{"compound": "F2NaNbO2", "space_group": "P21/c, monoclinic", "method": "r2SCAN meta-GGA", "remark": "without LO-TO splitting", "top optical phonon [cm⁻¹]": 938}
{"compound": "AgCu2NbSe4", "space_group": "P-42m, tetragonal", "method": "HSE06+SOC", "undoped Seebeck coefficient (900 K) [μV/K]": 216}
{"compound": "wurtzite-stannite Ag2HgSe4Sn", "method": "r2SCAN+rVV10", "remark": "without LO-TO splitting", "top optical phonon [cm⁻¹]": 236}
{"compound": "HfS3Sn", "space_group": "Pnma, orthorhombic", "system": "evaluated at temperature T = 300 K", "method": "r2SCAN+rVV10", "median free path (heat carriers) [nm]": 21, "median speed (heat carriers) [km/s]": 1.7, "median lifetime (heat carriers) [ps]": 11}
{"compound": "Ca2O8Se3", "space_group": "P-1, triclinic", "system": "free holes", "method": "HSE06+SOC", "remark": "The holes are so heavy that they may hop rather than move in bands, which the calculation assumes", "Seebeck coefficient at 600 K (doping 1e+18 per cm³) [μV/K]": 778, "Seebeck coefficient at 600 K (doping 1e+19 per cm³) [μV/K]": 580, "Seebeck coefficient at 600 K (doping 1e+20 per cm³) [μV/K]": 382, "Seebeck coefficient at 600 K (doping 1e+21 per cm³) [μV/K]": 184}
{"compound": "Sm2Ti2O5S2", "space_group": "I4/mmm", "method": "r2SCAN meta-GGA", "volume [Å³ per atom]": 15.3, "experiment": "volume 15.22 Å³/atom (diffraction)"}
{"compound": "AsCdGeP", "space_group": "I212121, orthorhombic", "system": "electron transport", "method": "HSE06+SOC", "Seebeck coefficient at 300 K (doping 1e+18 per cm³) [μV/K]": -175, "Seebeck coefficient at 300 K (doping 1e+19 per cm³) [μV/K]": -55}
{"compound": "Ga2O8SbTa", "space_group": "Cmmm, orthorhombic", "system": "evaluated at temperature T = 300 K", "method": "r2SCAN meta-GGA", "lattice thermal conductivity (a) [W/(m K)]": 15, "lattice thermal conductivity (b) [W/(m K)]": 10, "lattice thermal conductivity (c) [W/(m K)]": 18}
{"compound": "IrP2 (iridium diphosphide)", "space_group": "P21/c, monoclinic", "method": "r2SCAN meta-GGA", "electron Frohlich coupling": 0.280, "electron polaron binding [meV]": 13, "electron polaron mass [m_e]": 0.88, "hole Frohlich coupling": 0.213, "hole polaron binding [meV]": 9.8, "hole polaron mass [m_e]": 0.46}
{"compound": "half-Heusler NbRuSb", "space_group": "F-43m", "system": "Ru 3d5/2 core level", "method": "HSE06 hybrid DFT", "binding energy from the valence band top [eV]": 277.44}
{"compound": "η-Cu2In", "space_group": "P63/mmc, hexagonal", "method": "r2SCAN meta-GGA", "bulk modulus [GPa]": 115}
{"compound": "N7Si4SrYb", "space_group": "P63mc, hexagonal", "method": "r2SCAN and HSE06", "electronic permittivity": 4.58, "refractive index": 2.14, "birefringence": 0.003, "reflectance below the gap": 0.132, "electronic polarisability [Å³ per formula unit]": 19.6}